Computed values

optB88-vdW gives monoclinic Ge1 O7 Sn1 Y2 in Cm (-1.5% isotropic strain within the (010) plane) an electron band mass of 0.45 m_0. PW91 gives GeInSbSe4 in I-4m2 a mean density of states in a window of roughly ±0.2 eV centred on EF of 0.230 states/eV per atom. PET-OMAD-S (machine-learned potential) predicts that Ti4Al2CN in P-3m1 (-2.4% biaxial strain in the (10-10) plane) has a V/N of 12.8 Å³/atom. GGA-PBE predicts that tetragonal manganese sulfide in I-4m2 has a V/N of 20.6 Å³/atom. When MnS (F-43m) is measured, the volume is 21.95 Å³/atom (diffraction). RPBE predicts that tetragonal Al1 As3 Ga2 in I-4m2 has a calculated bandgap of 0.55 eV. GGA-PBE gives cubic La1 Mg1 Mo1 O6 Tl1 in F-43m a V/N of 12.9 Å³/atom. GGA-PBEsol gives ZnGeCS in Pmm2 an incompressibility of 112 GPa. PET-OMAD-S (machine-learned potential) predicts that tetragonal ordered GaP0.5As0.5 in P-4m2 (cell parameters taken from In2PAs) (remark: without LO-TO splitting) has a top zone-centre optical mode of 262 cm-1. rev-vdW-DF2 predicts that trigonal Ga1 Ge2 Sb1 Te5 in P3m1 (-2.4% isotropic strain within the (0001) plane) has a (0001) out-of-plane strain of 2.511 %. PBE+U gives orthorhombic F7 K2 Mn1 Ni1 in Imma a net magnetic moment μ of 0.18 μB per atom. GGA-PBE gives tetragonal Al2 Ba1 O6 Zr1 in I-42m a density of 5.667 g/cm³, an average nearest-neighbor distance of 2.038 Å, an a-axis length of 5.386 Å, a cell length c of 7.647 Å and an average Ba-site bond length (20 nearest neighbors) of 2.963 Å. LDA gives TaVO5 in Pm a heat of formation of -2.83 eV per atom. GGA-PBEsol predicts that orthorhombic Mo1 N1 W1 in Imma (shear strain of +3% between the [100] and [001] directions) has a calculated bandgap of 0.00 eV. PET-MAD-S 1.6 (machine-learned potential) predicts that V6GaSi in Pm-3 (-4.5% biaxial strain in the (001) plane) has a V/N of 12.5 Å³/atom. HSE03 predicts that a nanosheet of molybdenum diselenide has an EA of 3.89 eV. WC gives trigonal ordered Sn0.25Si0.75 in P3m1 a calculated bandgap of 0.00 eV. PET-MAD-S 1.6 (machine-learned potential) predicts that tetragonal Ge1 Hf1 N2 in P4/mmm has an incompressibility of 216 GPa. TPSS gives tetragonal O6 Sr2 Ta1 Ti1 in P4/mmm (remark: doubtful: it includes the strain energy of another functional's geometry) a heat of formation of -3.10 eV per atom. GGA-PBEsol gives hexagonal B3 Ru2 in P63/mmc (+1% isotropic strain within the (0001) plane) a (0001) out-of-plane strain of -0.410 %. GGA-PBE gives Nb9Ni4Ga in I4/mcm a highest spin moment of any atom of 0.000 μB. GGA-PBE gives KBiTe2 in R-3m (+1.6% biaxial strain in the (0001) plane) a (0001) out-of-plane strain of -1.368 %. PBE+U gives Cu2Cr2V2O11 in C2/m a highest spin moment of any atom of 2.010 μB. PET-OMat-S (machine-learned potential) predicts that monoclinic lanthanum tantalate in P2/c (-0.5% uniaxial deformation along [001]) has a strain energy of 0.213 meV/atom and a longitudinal stress in uniaxial tension (+) or compression (−) of -0.937 GPa. vdW-DF gives W2Nb2Si3Ge in Pmm2 a mean density of states in a window of roughly ±0.2 eV centred on EF of 0.555 states/eV per atom. MS2 predicts that trigonal N8 Nb4 Ta3 Zr1 in P3m1 (at 9 GPa) has a mean density of states in a window of roughly ±0.4 eV centred on EF of 0.216 states/eV per atom. B3LYP gives tetragonal ordered BaZr0.5Ti0.5O3 in P4/mmm a calculated bandgap of 3.63 eV. As measured, BaZr0.5Ti0.5O3 (alloy, Pm-3m) has a band gap of 3.3 eV (diffuse reflectance). LDA gives monoclinic B1 N2 Sc1 in C2/m (+2.4% isotropic strain within the (001) plane) a mean density of states in a window of roughly ±0.2 eV centred on EF of 0.099 states/eV per atom. HSE03 predicts that Cu2BaGeO4 in P-3m1 has a highest spin moment of any atom of 0.223 μB. PBE+D3(BJ) predicts that trigonal ordered AlTe0.25Se0.25S0.5 in P3m1 (cell parameters taken from Ga4TeSeS2) has a calculated minimum direct energy gap of 1.273 eV. GGA-PBEsol gives orthorhombic Si4 Ti1 V1 in Amm2 a distance from titanium to the furthest atom in its first coordination sphere of 2.772 Å. PBE+D3(BJ) gives trigonal ordered MoSSe0.5Te0.5 in P3m1 (+2% uniaxial deformation along [0001]) a strain energy of 1.220 meV/atom and a longitudinal stress in uniaxial tension (+) or compression (−) of 1.134 GPa. GGA-PBEsol gives hexagonal ordered ScGa0.5Al0.5O3 in P-6m2 (+1.6% uniaxial deformation along [0001]) an a-axis length of 3.239 Å, a cell length c of 11.79 Å, a density of 4.378 g/cm³, an average nearest-neighbor distance of 1.947 Å, a shortest bond length from Ga to its first coordination sphere of 1.870 Å and a distance from gallium to the furthest atom in its first coordination sphere of 1.992 Å.